Calculated properties

| Compound | Space group | System | Method | Remark | Result | observed |
|---|---|---|---|---|---|---|
| D03 AlFe$_3$ | - | external pressure of 5 GPa | r2SCAN | - | magnetization M 1.73 μB per atom | AlFe3 (Fm-3m) at ambient pressure: saturation moment per atom = 1.3 μB |
| ZrTi3N4 | Cmmm | - | PBE | - | volume 10.3 Å^3/atom | - |
| monoclinic Ge$_2$Sb$_4$SeTe$_7$ | Cm, no. 8 | [010] axis strained uniaxially by -2.4% | rVV10 | - | volume 31.8 Å^3/atom | - |
| zinc-blende ZnSe | F-43m | - | PBE | without LO-TO splitting | highest phonon wavenumber at q = 0 (without LO–TO splitting) 197 cm-1 | highest zone-centre phonon = 205 cm⁻¹ (zinc blende, powder, 300 K, Raman scattering) |